First-principles data

Task: estimate the DFT (PBEsol) result for Ga3AlAs4 [P-4m2].
Answer: Voigt–Reuss–Hill shear modulus 42.24 GPa, Young's modulus (Voigt–Reuss–Hill average) 105.6 GPa, ν_VRH 0.250, HV (empirical estimate) 6.379 GPa and longitudinal wave velocity of the polycrystalline aggregate 5.091 km s⁻¹

Q: What does DFT-LDA give for TaAl [P4/mmm] (remark: without LO-TO splitting)?
A: The highest Γ-point phonon frequency is 307 cm⁻¹.

Measurements on PbTiO3 (P4mm) at ambient pressure find a volume of 12.63 Å³/atom (diffraction).
Q: What does r2SCAN meta-GGA give for PbTiO3 (lead titanate) [P4mm] (at 4 GPa)?
A: The volume is 12.2 Å³/atom.

Q: What does PET-MAD-S 1.6 (machine-learned potential) give for Al4N3As [R3m]?
A: The volume is 13.4 Å³/atom.

Task: estimate the PET-MAD-S 1.6 (machine-learned potential) result for GaBP2 [P3m1] (at 6 GPa).
Answer: volume 15.0 Å³/atom

Task: estimate the DFT (PBEsol) result for Nb2AlC MAX phase [P63/mmc] (at 4 GPa).
Answer: relative volume variation -2.041 %

Q: What does GLLB-SC give for antifluorite sodium sulfide?
A: The calculated energy gap is 5.71 eV.

Experiment gives unstrained Sr3NSb (Pm-3m) a band gap of 1.15 eV (powder, diffuse reflectance).
Q: What does DFT-LDA give for antiperovskite Sr3NSb (+2.4% (111) biaxial strain, out-of-plane dimension fixed) (remark: doubtful: the gap is so narrow that the bands may be crossed or inverted)?
A: The calculated minimum direct band gap is 0.116 eV.